DFT results

tantalum pentoxide (space group I4/mmm) by RPBE -> mean atomic volume 19.4 Å³ per atom [expt.: Ta2O5 (Pmmm): volume 12.73 Å³/atom (diffraction)]
TiNbSiGe (space group Pmm2) by MS2 -> mean atomic volume 15.7 Å³ per atom
cubic titanium carbide, (111) biaxial strain, ε = +3% by PET-OMat-S (machine-learned potential) -> mean atomic volume 10.6 Å³ per atom [expt.: unstrained TiC (Fm-3m): volume 10.13 Å³/atom (diffraction)]
LiZn2O3 (space group C2/c) by PET-OMAD-S (machine-learned potential) -> mean atomic volume 9.1 Å³ per atom
WMoRuO9 (space group P4mm), (110) biaxial strain, ε = +2% by TPSS -> mean atomic volume 14.1 Å³ per atom
hafnium oxide (space group P4_2/nmc) by DFT (LDA) -> mean atomic volume 10.6 Å³ per atom [expt.: HfO2 (P21/c): volume 11.53 Å³/atom (diffraction)]
cubic perovskite lead titanate, input space group Pmmm, No. 47 by DFT (LDA) -> mean atomic volume 11.7 Å³ per atom [expt.: PbTiO3 (P4mm): volume 12.66 Å³/atom (90 K, diffraction)]
cadmium oxide (space group P4/nmm) by PBE+D3(BJ) -> mean atomic volume 13.9 Å³ per atom [expt.: CdO (Fm-3m): volume 12.94 Å³/atom (diffraction)]
Ba2AgSb (space group Fm-3m), (110) biaxial strain, ε = -1% by MACE-MPA-0 (machine-learned potential) -> mean atomic volume 37.0 Å³ per atom
GeSi3 (space group Imm2) by DFT (r2SCAN) -> mean atomic volume 20.7 Å³ per atom
wurtzite indium arsenide (space group P6_3mc), uniaxially strained by +1% along [1-100] by GFN1-xTB (tight binding) -> mean atomic volume 28.2 Å³ per atom [expt.: unstrained InAs (F-43m): volume 27.79 Å³/atom (diffraction)]
L12 Cu3Ag (space group Pm-3m) by EAM (force field) -> mean atomic volume 13.3 Å³ per atom
Ag2PdO2 (space group Immm), +1.2% biaxial strain in the (001) plane by MACE-MPA-0 (machine-learned potential) -> mean atomic volume 14.5 Å³ per atom [expt.: unstrained Ag2PdO2 (Immm): volume 13.56 Å³/atom (diffraction)]
Ba3SeTe2 (space group P3m1), P3m1 order with 31% unlike pairs by PET-OMat-S (machine-learned potential) -> mean atomic volume 42.2 Å³ per atom
copper(I) bromide-V, P = 6 GPa by GFN1-xTB (tight binding) -> mean atomic volume 20.0 Å³ per atom [expt.: CuBr (F-43m) at ambient pressure: volume 23.09 Å³/atom (diffraction)]
WMo3S2Se6 (space group Cm), -4.5% biaxial strain in the (100) plane by GFN1-xTB (tight binding) (remark: doubtful: it relaxed to a cell whose proportions differ from the given one's by over 8%) -> mean atomic volume 17.7 Å³ per atom